[r²SCAN+D3(BJ)] Nb2WMoS8 in No. 25, P(S) (next to 1 Nb and 2 W), site fraction 1/16: length of lattice vector a = 3.263 angstrom, unit cell dimension b = 12.08 angstrom, lattice parameter c = 5.665 angstrom, mean dopant–neighbour distance over the 3 closest atoms = 2.428 angstrom, per-atom volume change ΔV/V0 = -0.357 %
[MACE-MPA-0 (machine-learned potential)] thortveitite-type indium digermanate, neutral Ge(i), 33-atom supercell, elemental reference states: defect formation energy = 2.33 eV
[DFT-PBEsol] rock-salt lanthanum monophosphide, Sr(La), site fraction 1/16: substitution energy E_sub = 1.59 eV
[optB88-vdW] MnBi2Te4 in No. 166, freestanding sheet, 2-layer stack: ionisation energy = 5.00 eV
[vdW-DF-cx] ordered Al0.75In0.25N (010) surface in No. 8, t_film = 8.0 Å: ionisation energy = 5.38 eV
[PBE0@PBE] ordered Ge0.5Si0.5O2 (110) surface in No. 20, t_film = 10.0 Å: calculated band gap = 6.55 eV
[DFT (r2SCAN)] CoNiSi2 in No. 31, -1.5% biaxial strain in the (100) plane, indexed on the ordered cell: average DOS within approximately ±0.4 eV of the Fermi level = 0.278 states/eV per atom
[PET-MAD-S 1.6 (machine-learned potential)] Ga2Al3PAs4 in No. 119: G_Hill = 41.14 GPa, aggregate Young's modulus Y (VRH) = 102.8 GPa, stiffness matrix element C11 = 130.9 GPa, stiffness matrix element C12 = 23.94 GPa, stiffness matrix element C13 = 49.91 GPa, stiffness matrix element C33 = 104.8 GPa
[DFT (LDA)] ordered W0.5Mo0.5S2 in No. 164, neutral S(W), 48-atom supercell, elemental reference states (remark: doubtful: it includes the strain energy of another functional's geometry): defect formation energy = 5.62 eV
[DFT-PBE] ordered AlP0.6As0.4 (100) surface in No. 44, t_film = 4.0 Å: ionisation energy = 5.86 eV
[DFT (r2SCAN)] In4NPAs2 (11-20) surface in No. 160, t_film = 10.2 Å (remark: doubtful: it includes the strain energy of another functional's geometry): surface energy γ = 0.39 J/m²
[r²SCAN+D3(BJ)] In in R-3m, (10-11) surface, 11.5 Å film: electron work function = 3.79 eV [measured: In (phase not stated): work function 4.12 eV (polycrystal or average over low-index faces)]
[DFT-PBE] scandium orthoaluminate (11-20) surface in No. 161, t_film = 10.2 Å: average distance from each atom to its closest neighbor = 1.900 angstrom, slab thickness between the outermost nuclei = 9.303 angstrom, minimum distance between any two atoms = 1.811 angstrom
[DFT (r2SCAN)] C54 titanium disilicide, Hf(Ti), site fraction 1/12 (remark: doubtful: it includes the strain energy of another functional's geometry): substitution energy E_sub = 0.36 eV
[DFT-PBEsol] MoTi in Pm-3m, (110) surface, 4.4 Å film: surface energy γ = 2.40 J/m²
[DFT-PBE] TiGaAl in I-4m2, Zn substituting for Al (next to 8 Al and 4 Ti), 1 in 8: substitution energy E_sub = 0.18 eV
[DFT-PBEsol] antifluorite dimagnesium plumbide (111) surface, t_film = 12.0 Å: electron work function = 3.39 eV
[PBE0@PBE] GeSiN2O (100) surface in No. 4, t_film = 4.8 Å: electron affinity (EA) = 3.41 eV
[HSE06@PBE] La8O4SeS7 in No. 6: calculated band gap = 3.03 eV
[DFT (r2SCAN)] tritin tetranitride in No. 159, S(N) (site 2 of 4), site fraction 1/16: calculated maximum gap around the Fermi energy = 0.257 eV, calculated energy gap between occupied and unoccupied states = 0.000 eV [measured: undoped Sn3N4 (Fd-3m): band gap 1.6 eV (powder, soft X-ray absorption and emission spectroscopy)]
[PET-OMat-S (machine-learned potential)] metallic silver, Mn(Ag), site fraction 1/27: substitution energy E_sub = 0.56 eV
[DFT-PBE] SnGeS3Se in No. 12 (remark: doubtful: the gap is so narrow that the bands may be inverted): hole effective mass (harmonic mean over directions) = 0.660 m₀
[SevenNet-l3i5 (machine-learned potential)] MgAg5Cd4 in P4/mmm (remark: doubtful: it relaxed to a cell whose proportions differ from the given one's by over 8%): stiffness matrix element C11 = 67.50 GPa, stiffness matrix element C12 = 72.65 GPa, stiffness matrix element C13 = 73.77 GPa, stiffness matrix element C33 = 95.12 GPa, stiffness matrix element C44 = 24.13 GPa
[DFT (LDA)] InGaN2 in Pmn21: calculated band gap = 0.60 eV [measured: In0.5Ga0.5N (alloy, wurtzite, P63mc): band gap 1.75 eV (film, 295 K, optical absorption)]
[EAM (force field)] hcp Fe in P63/mmc, (0001) surface, 7.6 Å film: surface energy γ = 2.27 J/m² [measured: Fe (Im-3m): mean surface energy 2.17 J/m²]
[DFT-PBEsol] alpha-cristobalite silicon(IV) oxide (001) surface, t_film = 15.8 Å: calculated band gap = 3.79 eV [measured: bulk SiO2 (phase not stated): band gap 8.8 eV (approximate value)]
[PET-MAD-S 1.6 (machine-learned potential)] MgIn in Amm2: mean atomic volume = 22.8 A^3/atom [measured: MgIn (P4/mmm): volume 23.03 Å³/atom (diffraction)]
[MEAM (force field)] CoCu3 in P4/mmm, (110) surface, 3.5 Å film: surface energy γ = 1.47 J/m²
[PBE+D3(BJ)] BiSbTe3 in No. 160, freestanding sheet, 2-layer stack (remark: doubtful): electron affinity (EA) = 4.40 eV
[DFT-PBEsol] ordered Sn0.25Si0.75 (11-20) surface in No. 160, d_slab = 8.1 Å, hydrogen termination: ionisation energy = 4.64 eV
[rev-vdW-DF2] In4TeSeS2 in Pm (remark: doubtful: the gap is so narrow that the bands may be inverted): electron band mass = 0.08 m₀
[DFT-PBE] Sc3AlInN5 in No. 44 (remark: doubtful): electron band mass = 0.40 m₀